Simulation summary

| compound | space group | system | method | remark | result | expt. |
|---|---|---|---|---|---|---|
| CdHg5S2Se4 | P1 | +1% biaxial strain in the (001) plane | r2SCAN+D3(BJ) | - | ΔE vs. the undeformed cell 1.191 meV/atom; ⟨σ∥⟩ (tension positive) 0.700 GPa | - |
| GaOPSe3 | P1 | - | TASK | doubtful | direction-averaged hole mass mh (harmonic mean) 1.317 m_e | - |
| SSb2Se3 | Cm | - | r2SCAN+D3(BJ) | - | density 5.174 g/cm3; nearest-neighbor distance averaged over all atoms 2.465 Å; a 11.08 Å; unit-cell parameter b 3.997 Å; unit-cell parameter c 7.887 Å; angle between the a and c axes of the conventional cell 109.7 deg | - |
| NaLiTa2S4 | P-3m1 | -1.5% biaxial strain in the (0001) plane, other dimensions held | DFT (r2SCAN) | - | calculated energy band gap 0.8 eV | - |
| TiMoSi4C6 | Pmm2 | - | DFT (r2SCAN) | - | density 4.052 g/cm3; nearest-neighbor distance averaged over all atoms 1.915 Å; a 3.132 Å; unit-cell parameter b 3.137 Å; unit-cell parameter c 13.69 Å; average Ti-site bond length (4 nearest neighbors) 2.038 Å | - |
| Al3BaGa4 | P4/mmm | - | PET-OMat-S (machine-learned potential) | - | E_f -0.2 eV per atom | - |
| SeOF2 | P21/m | at 4 GPa | vdW-DF3-opt1 | - | atomic volume 13 Å3/atom | SeOF2 (Pca21) at ambient pressure: volume = 16.44 Å³/atom (diffraction) |
| GeS2 | Ibam | - | PET-OMAD-S+D3(BJ) (machine-learned potential) | doubtful: it relaxed to a cell whose proportions differ from the given one's by over 8%; without LO-TO splitting | ω_max(Γ) 447 cm^-1 | - |
| HfMoS3Te | P3m1 | in the unit cell of TiMoS3Te | DFT (PBEsol) | - | electronic DOS in a window of about ±0.2 eV centered on the Fermi energy 0.287 states/eV per atom | - |
| BaSSe3Sr5Te2 | Cm | - | DFT (r2SCAN) | - | density 4.545 g/cm3; nearest-neighbor distance averaged over all atoms 3.161 Å; a 19.91 Å; unit-cell parameter b 4.543 Å; unit-cell parameter c 9.126 Å; angle between the a and c axes of the conventional cell 103.3 deg | - |
| LiPt2Au9 | P-3m1 | - | DFT (PBEsol) | - | E_f -0.1 eV per atom | - |
| HfIr2Zn | P4/mmm | - | hybrid DFT (HSE06) | without LO-TO splitting | ω_max(Γ) 209 cm^-1 | - |
| Au2HgPbTe4 | I-42m | - | MACE-MPA-0 (machine-learned potential) | without LO-TO splitting | ω_max(Γ) 125 cm^-1 | - |
| CoRuScZr | P4mm | - | PET-OMat-S (machine-learned potential) | - | C44 50.10 GPa; Poisson's ratio from the Hill-averaged bulk and shear moduli 0.297; longitudinal sound speed in the polycrystalline material 5.493 km/s; polycrystalline shear wave velocity 2.950 km/s; Debye temperature from elastic wave velocities 385.5 K | - |
| PbSi3Sn4 | R3m | - | HISS | - | C33 128.6 GPa; C44 32.63 GPa; Poisson's ratio from the Hill-averaged bulk and shear moduli 0.243; longitudinal sound speed in the polycrystalline material 4.386 km/s; polycrystalline shear wave velocity 2.555 km/s; Debye temperature from elastic wave velocities 274.2 K | - |
| BeZn2 | I4/mmm | - | DFT (PBEsol) | - | E_f 0.1 eV per atom | - |
| BiSSbTe2 | Cm | +2% strain along [010], no Poisson relaxation | r2SCAN+D3(BJ) | without LO-TO splitting | ω_max(Γ) 213 cm^-1 | - |
| Sn3S2I2 | C2/m | - | hybrid DFT (HSE06) | - | calculated energy band gap 1.1 eV | - |
| beta-YAl3 | R-3m | - | DFT (PBEsol) | - | electronic DOS in a window of about ±0.4 eV centered on the Fermi energy 0.343 states/eV per atom; energy difference ΔE with respect to the P63/mmc phase -3.30 meV/atom | - |
| AsSbSc2 | R-3m | - | hybrid DFT (HSE06) | doubtful: it includes the strain energy of another functional's geometry | E_f -1.4 eV per atom | - |
| CsTe4TlY2 | P-6m2 | - | MACE-MPA-0 (machine-learned potential) | without LO-TO splitting | ω_max(Γ) 191 cm^-1 | - |
| B3P2Sb | P-4m2 | - | hybrid DFT (HSE06) | - | calculated energy band gap 0.8 eV | - |
| AlCrF6 | R-3 | - | AK13 | doubtful | direction-averaged hole mass mh (harmonic mean) 5.403 m_e | - |
| AgSnP | R3m | - | DFT (PBEsol) | without LO-TO splitting | ω_max(Γ) 388 cm^-1 | - |